AlGa3N4 [No. 8] (Cm-ordered, unlike-pair fraction 42%) was studied in DFT (PBEsol), where its unit cell dimension a equals 11.65 angstrom, its lattice parameter b equals 3.164 angstrom, its lattice parameter c equals 5.477 angstrom, its theoretical density equals 5.445 g/cm^3 and its ⟨dNN⟩ equals 1.919 angstrom.

CdZnSe2 [No. 160] (ε_biax = +1% in the (0001) plane) was studied in vdW-DF-cx, where its wavenumber of the lowest-lying optical phonon at the Brillouin zone centre (negative if imaginary) equals 37.32 1/cm.

WTiO4 [No. 65] (ε_biax = -3% in the (100) plane) was studied in DFT (PBE), where its unit cell dimension a equals 6.762 angstrom, its lattice parameter b equals 6.718 angstrom, its lattice parameter c equals 2.789 angstrom, its theoretical density equals 7.752 g/cm^3, its ⟨dNN⟩ equals 1.950 angstrom and its shortest center-to-vertex distance in the O coordination polyhedron equals 1.931 angstrom.

Si8CGe7 [No. 38] was studied in r2SCAN meta-GGA, where its maximum distance from Si to its first-shell neighbors equals 2.418 angstrom.

Within PBE0, Mg2Cd2TeSe3 [No. 160] (constrained to the Mg2Zn2TeSe3 lattice) is found to have a calculated band gap of 2.73 eV.

anatase-type ZrO2 (ε_biax = -1% in the (110) plane) was studied in DFT-LDA, where its cell volume per atom equals 13.8 A^3/atom. Measurements on unstrained ZrO2 (P21/c) find a volume of 11.70 Å³/atom (diffraction).

Within r2SCAN meta-GGA, rock-salt SrSe [Fm-3m] is found to have a unit cell dimension a of 6.282 angstrom, a theoretical density of 4.463 g/cm^3 and a ⟨dNN⟩ of 3.141 angstrom. As measured, it has a = 6.23 Å (cF8) and a density of 4.54 g/cm³.

Within PET-MAD-S 1.6 (machine-learned potential), Sc2Sb2SeTe5 [No. 6] is found to have an E_form of -0.86 eV per atom.